DFT results

Within LDA, the (110) surface plane of L10 NiZn in P4/mmm (3.8 Å thick layer) is found to have a surface energy of 2.59 J/m^2.
The (001) surface of CrB-type CaSi in Cmcm (3.9 Å film) was studied in PBE+D3(BJ), where its vacuum work function equals 2.63 eV.
Within PBEsol, the (110) surface plane of cadmium telluride (CdTe) (11.5 Å thick layer) is found to have an ionization energy of 5.24 eV. In the lab, it shows an ionisation energy of 5.8 eV ((110) face).
Within rev-vdW-DF2, WMoO4Br4 in Pm is found to have a mean interlayer distance of 8.469 Å.
Within optB86b-vdW, a two-dimensional (2D) nanosheet of NiPSe2S (remark: not the ground state) is found to have a maximum local spin moment of 1.023 Bohr magnetons.
Within rev-vdW-DF2, the neutral point defect Se(S) in trigonal InGa3Se3S in P3m1 (supercell size: 32 atoms, reference: pure elements) (remark: doubtful: it includes the strain energy of another functional's geometry) is found to have a formation energy E_f of 0.26 eV.
A sheet of Ga4Se3S in Cm (2 layers) was studied in revTPSS, where its calculated Eg equals 1.84 eV.
trigonal Cu2Al3 in P-3m1 was studied in PBE, where its mean atomic volume equals 15.0 Å^3/atom.
The point defect Bi(Si) in rhombohedral chromium silicon telluride (CrSiTe3) in R-3 (site fraction 1/6) was studied in PBE+D3(BJ), where its lattice constant a equals 6.785 Å, its cell length c equals 19.92 Å, its mean dopant-site bond length (CN = 4) equals 2.922 Å and its volume change per atom equals 1.737 %.
The (0001) surface plane of alpha2-Ti3Ga (6.9 Å thick layer) was studied in r2SCAN, where its surface energy equals 2.13 J/m^2.
Within r2SCAN, Ti substituting for Ta in TaNi2 in I4/mmm (20% Ti) is found to have a D(E) averaged from about 0.4 eV below to about 0.4 eV above EF of 0.420 states/eV per atom.
cubic Ca4Te3Se in Pm-3m was studied in PBEsol, where its calculated Eg equals 1.45 eV.